Computed values

[B3LYP] Mg3Al2Si3O12 garnet: aggregate shear modulus = 80.4 GPa, E_iso = 206 GPa, Poisson's ratio of a randomly oriented polycrystal = 0.285, elastic modulus C11 = 274 GPa, elastic modulus C12 = 103 GPa, elastic modulus C13 = 103 GPa; vs experimental value: shear modulus 89 GPa (pyrope, garnet, single crystal, 298 K), Poisson's ratio 0.274 (295 K, Voigt-Reuss-Hill average of measured elastic constants), C11 295 GPa (pyrope, garnet, single crystal, 298 K), C12 111.1 GPa (single crystal, Brillouin spectroscopy)
[vdW-DF2] C49 zirconium disilicide: aggregate shear modulus = 75.8 GPa, E_iso = 182 GPa, Poisson's ratio of a randomly oriented polycrystal = 0.202, elastic modulus C11 = 193 GPa, elastic modulus C12 = 58.3 GPa, elastic modulus C13 = 59.7 GPa; vs experimental value: Young's modulus 270 GPa (orthorhombic), Poisson's ratio 0.22
[optB88-vdW] boron carbide (B4C) (space group Cm, monoclinic): aggregate shear modulus = 201 GPa, E_iso = 470 GPa, Poisson's ratio of a randomly oriented polycrystal = 0.169; vs experimental value: B4C (R-3m): Young's modulus 450 GPa, Poisson's ratio 0.17 (ceramic, density 2.52 g/cm3); B4C (rhombohedral, R-3m): shear modulus 186.5 GPa (298 K)
[revPBE] wurtzite copper(I) hydride: aggregate shear modulus = 32.2 GPa, E_iso = 87.4 GPa, Poisson's ratio of a randomly oriented polycrystal = 0.356, elastic modulus C11 = 143 GPa, elastic modulus C12 = 80.2 GPa, elastic modulus C13 = 80.1 GPa
[revPBE] indium vanadate (InVO4) (space group Cmcm, orthorhombic): aggregate shear modulus = 39.4 GPa, E_iso = 101 GPa, Poisson's ratio of a randomly oriented polycrystal = 0.276, elastic modulus C11 = 182 GPa, elastic modulus C12 = 57.8 GPa, elastic modulus C13 = 59.3 GPa
[optB86b-vdW] bixbyite indium(III) oxide: aggregate shear modulus = 57.8 GPa, E_iso = 154 GPa, Poisson's ratio of a randomly oriented polycrystal = 0.333, elastic modulus C11 = 230 GPa, elastic modulus C12 = 115 GPa, elastic modulus C13 = 115 GPa; vs experimental value: In2O3 (phase not stated): Young's modulus 160.03 GPa (film, 298 K, crystallised by plasma bombardment at -800 V bias, on glass, 30 nm indentation depth, nanoindentation)
[HSEsol] rocksalt calcium selenide (space group Fm-3m, cubic): aggregate shear modulus = 36.6 GPa, E_iso = 89.5 GPa, Poisson's ratio of a randomly oriented polycrystal = 0.222, elastic modulus C11 = 121 GPa, elastic modulus C12 = 19.8 GPa, elastic modulus C13 = 19.8 GPa
[MS2] potassium cyanide (KCN) (space group Pmmn, orthorhombic): aggregate shear modulus = 5.95 GPa, E_iso = 15.9 GPa, Poisson's ratio of a randomly oriented polycrystal = 0.339
[LAK] NaCl-type potassium iodide: aggregate shear modulus = 7.33 GPa, E_iso = 18.9 GPa, Poisson's ratio of a randomly oriented polycrystal = 0.289, elastic modulus C11 = 36.5 GPa, elastic modulus C12 = 4.2 GPa, elastic modulus C13 = 4.2 GPa; vs experimental value: shear modulus 5.97 GPa (rock salt, single crystal, 295 K, Hill average of single-crystal constants, ultrasonic pulse), Young's modulus 14 GPa, Poisson's ratio 0.29 (NaCl structure, polycrystal, 298 K, Voigt-Reuss-Hill average of single-crystal constants, from single-crystal elastic constants), C11 27 GPa (NaCl type, single crystal), C12 4.5 GPa (cubic, single crystal, 300 K)
[BEEF-vdW] tistarite (titanium sesquioxide): aggregate shear modulus = 86.9 GPa, E_iso = 229 GPa, Poisson's ratio of a randomly oriented polycrystal = 0.315, elastic modulus C11 = 324 GPa, elastic modulus C12 = 146 GPa, elastic modulus C13 = 155 GPa; vs experimental value: shear modulus 94.5 GPa, Poisson's ratio 0.302 (α-Al2O3 type, 296 K, Hill average of single-crystal constants, ultrasonic pulse)
[r2SCANh] rocksalt barium sulphide: aggregate shear modulus = 26.2 GPa, E_iso = 65.8 GPa, Poisson's ratio of a randomly oriented polycrystal = 0.255, elastic modulus C11 = 98.6 GPa, elastic modulus C12 = 17.7 GPa, elastic modulus C13 = 17.7 GPa
[r²SCAN] rocksalt europium(II) sulfide: aggregate shear modulus = 41.4 GPa, E_iso = 99.6 GPa, Poisson's ratio of a randomly oriented polycrystal = 0.202, elastic modulus C11 = 144 GPa, elastic modulus C12 = 11.8 GPa, elastic modulus C13 = 11.8 GPa; vs experimental value: C11 131 GPa (cubic, 77 K), C12 11 GPa (cubic, 77 K)
[PBE+U] rock-salt VN (space group Fm-3m): aggregate shear modulus = 142 GPa, E_iso = 350 GPa, Poisson's ratio of a randomly oriented polycrystal = 0.235; vs experimental value: shear modulus 142 GPa (NaCl type), Young's modulus 380 GPa (cubic, 298 K); VN (Fm-3m): Poisson's ratio 0.256 (film, VRH average of measured elastic constants)
[LDA] C15 ZrFe2 (space group Fd-3m): aggregate shear modulus = 71.2 GPa, E_iso = 192 GPa, Poisson's ratio of a randomly oriented polycrystal = 0.345, elastic modulus C11 = 276 GPa, elastic modulus C12 = 172 GPa, elastic modulus C13 = 172 GPa; vs experimental value: shear modulus 75.6 GPa (longitudinal and transverse sound velocities), Young's modulus 186 GPa (polycrystal, sound velocities), Poisson's ratio 0.26 (polycrystal, derived from the sound-velocity E and G of Okada et al.)
[r2SCANh] Mn3Sn (space group P63/mmc, hexagonal): aggregate shear modulus = 40.8 GPa, E_iso = 102 GPa, Poisson's ratio of a randomly oriented polycrystal = 0.256, elastic modulus C11 = 122 GPa, elastic modulus C12 = 38.4 GPa, elastic modulus C13 = 46.9 GPa; vs experimental value: C13 18.1 GPa (hexagonal kagome, antiferromagnetic, single crystal, 300 K, resonant ultrasound spectroscopy)
[r2SCAN0] Er (space group P63/mmc) (remark: perhaps far from converged in the k-mesh): aggregate shear modulus = 39.0 GPa, E_iso = 92.0 GPa, Poisson's ratio of a randomly oriented polycrystal = 0.178, elastic modulus C11 = 102 GPa, elastic modulus C12 = 31.7 GPa, elastic modulus C13 = 11.7 GPa; vs experimental value: shear modulus 28.3 GPa (hcp, 300 K), Young's modulus 73.4 GPa (hcp), Poisson's ratio 0.238 (hcp), C11 86.3 GPa (hcp, single crystal, 298 K), C12 30.5 GPa (hcp, single crystal, 298 K, adiabatic), C13 22.7 GPa (hcp, single crystal, 298 K)
[vdW-DF3-opt2] mullite-type PbAlO(BO3): aggregate shear modulus = 50.6 GPa, E_iso = 127 GPa, Poisson's ratio of a randomly oriented polycrystal = 0.253, elastic modulus C11 = 87.4 GPa, elastic modulus C12 = 35.7 GPa, elastic modulus C13 = 88.4 GPa
[vdW-DF-cx] Ta4AlC3 (space group P63/mmc, hexagonal): aggregate shear modulus = 158 GPa, E_iso = 391 GPa, Poisson's ratio of a randomly oriented polycrystal = 0.237, elastic modulus C11 = 460 GPa, elastic modulus C12 = 156 GPa, elastic modulus C13 = 153 GPa; vs experimental value: shear modulus 132 GPa, Young's modulus 324 GPa, Poisson's ratio 0.23 (β)
[optB88-vdW] hcp chromium monohydride: aggregate shear modulus = 151 GPa, E_iso = 377 GPa, Poisson's ratio of a randomly oriented polycrystal = 0.247, elastic modulus C11 = 424 GPa, elastic modulus C12 = 171 GPa, elastic modulus C13 = 147 GPa
[r2SCANh] terbium iron garnet (Tb3Fe5O12) (space group Ia-3d, cubic): aggregate shear modulus = 80.1 GPa, E_iso = 208 GPa, Poisson's ratio of a randomly oriented polycrystal = 0.300, elastic modulus C11 = 283 GPa, elastic modulus C12 = 118 GPa, elastic modulus C13 = 118 GPa
[r2SCAN+D4] CsCl-type cesium bromide: aggregate shear modulus = 9.81 GPa, E_iso = 24.5 GPa, Poisson's ratio of a randomly oriented polycrystal = 0.248, elastic modulus C11 = 31.4 GPa, elastic modulus C12 = 8.5 GPa, elastic modulus C13 = 8.5 GPa; vs experimental value: shear modulus 8.84 GPa (CsCl structure, 293 K, Hill average of single-crystal constants, ultrasonic pulse), Young's modulus 23 GPa (cubic, 293 K, polycrystalline average calculated from single-crystal elastic data), Poisson's ratio 0.266 (polycrystal, 293 K, Hill average computed from single-crystal elastic constants), C11 30.63 GPa (CsCl type, single crystal, 298 K), C12 10.35 GPa (single crystal, 4.2 K)
[vdW-DF2] V2GeC (space group P63/mmc): aggregate shear modulus = 77.1 GPa, E_iso = 196 GPa, Poisson's ratio of a randomly oriented polycrystal = 0.272, elastic modulus C11 = 225 GPa, elastic modulus C12 = 87.3 GPa, elastic modulus C13 = 112 GPa
[rev-vdW-DF2] Ti5Si3 (space group P63/mcm): aggregate shear modulus = 94.2 GPa, E_iso = 232 GPa, Poisson's ratio of a randomly oriented polycrystal = 0.230, elastic modulus C11 = 285 GPa, elastic modulus C12 = 115 GPa, elastic modulus C13 = 56.1 GPa; vs experimental value: shear modulus 96 GPa (single crystal, Hill average of elastic constants measured by resonance), Young's modulus 235 GPa (polycrystal, nanoindentation at 50 mN), Poisson's ratio 0.22 (hexagonal D88 (Mn5Si3 type), single crystal, derived from measured single-crystal elastic constants), C11 285 GPa (hexagonal Ti5Si3, 298 K), C12 106 GPa (single crystal, rectangular parallelepiped resonance), C13 53 GPa
[r²SCAN] potassium chloride (KCl): aggregate shear modulus = 10.5 GPa, Poisson's ratio of a randomly oriented polycrystal = 0.268, elastic modulus C11 = 45.9 GPa, elastic modulus C12 = 5.7 GPa, elastic modulus C13 = 5.7 GPa, elastic modulus C33 = 45.9 GPa; vs experimental value: shear modulus 9.44 GPa (rock salt, 295 K, Hill average from single-crystal elastic constants, ultrasonic pulse), Poisson's ratio 0.28 (rock salt, 298 K, Hill average from single-crystal elastic constants, ultrasonic pulse), C11 39.8 GPa (rock-salt, single crystal, 293 K), C12 6.9 GPa (295 K)
[BLYP] CeCoIn5 (space group P4/mmm, tetragonal): aggregate shear modulus = 27.3 GPa, E_iso = 69.2 GPa, Poisson's ratio of a randomly oriented polycrystal = 0.266, elastic modulus C11 = 86.7 GPa, elastic modulus C12 = 28.6 GPa, elastic modulus C13 = 31.3 GPa
[GGA-PBEsol] Hf2SnC MAX phase (space group P63/mmc): aggregate shear modulus = 93.1 GPa, E_iso = 231 GPa, Poisson's ratio of a randomly oriented polycrystal = 0.242, elastic modulus C11 = 261 GPa, elastic modulus C12 = 66.1 GPa, elastic modulus C13 = 109 GPa; vs experimental value: Young's modulus 237 GPa (211 MAX phase)
[RPBE] dinickel silicide (Ni2Si) (space group Pnma, orthorhombic): aggregate shear modulus = 57.9 GPa, E_iso = 157 GPa, Poisson's ratio of a randomly oriented polycrystal = 0.353, elastic modulus C11 = 193 GPa, elastic modulus C12 = 139 GPa, elastic modulus C13 = 134 GPa; vs experimental value: Young's modulus 160.88 GPa
[MS2] Sr(NO3)2 (space group Pa-3): aggregate shear modulus = 13.3 GPa, E_iso = 35.3 GPa, Poisson's ratio of a randomly oriented polycrystal = 0.331, elastic modulus C11 = 45.8 GPa, elastic modulus C12 = 29.5 GPa, elastic modulus C13 = 29.5 GPa; vs experimental value: shear modulus 11.5 GPa (293 K, Hill average of single-crystal elastic constants), Young's modulus 30.9 GPa (293 K, Hill average of single-crystal elastic constants), Poisson's ratio 0.347 (293 K, Hill average of single-crystal elastic constants), C11 42.55 GPa (293 K, ultrasonic), C12 29.21 GPa (293 K, ultrasonic)
[optB86b-vdW] orthorhombic gadolinium aluminate: aggregate shear modulus = 115 GPa, E_iso = 288 GPa, Poisson's ratio of a randomly oriented polycrystal = 0.252, elastic modulus C11 = 290 GPa, elastic modulus C12 = 120 GPa, elastic modulus C13 = 120 GPa; vs experimental value: shear modulus 120 GPa (perovskite, isotropic aggregate value)
[PBE+U] LaNiO2 (space group P4/mmm): aggregate shear modulus = 54.5 GPa, E_iso = 144 GPa, Poisson's ratio of a randomly oriented polycrystal = 0.321, elastic modulus C11 = 278 GPa, elastic modulus C12 = 121 GPa, elastic modulus C13 = 48.9 GPa
[HSEsol] orthorhombic samarium orthoaluminate: aggregate shear modulus = 128 GPa, E_iso = 320 GPa, Poisson's ratio of a randomly oriented polycrystal = 0.244, elastic modulus C11 = 317 GPa, elastic modulus C12 = 113 GPa, elastic modulus C13 = 126 GPa; vs experimental value: shear modulus 123 GPa (perovskite, isotropic aggregate)
[vdW-DF2] calcium hexaboride (CaB6) (space group Pm-3m, cubic): aggregate shear modulus = 85.9 GPa, E_iso = 216 GPa, Poisson's ratio of a randomly oriented polycrystal = 0.255, elastic modulus C11 = 420 GPa, elastic modulus C12 = 10.6 GPa, elastic modulus C13 = 10.6 GPa; vs experimental value: Young's modulus 451.11 GPa (293 K)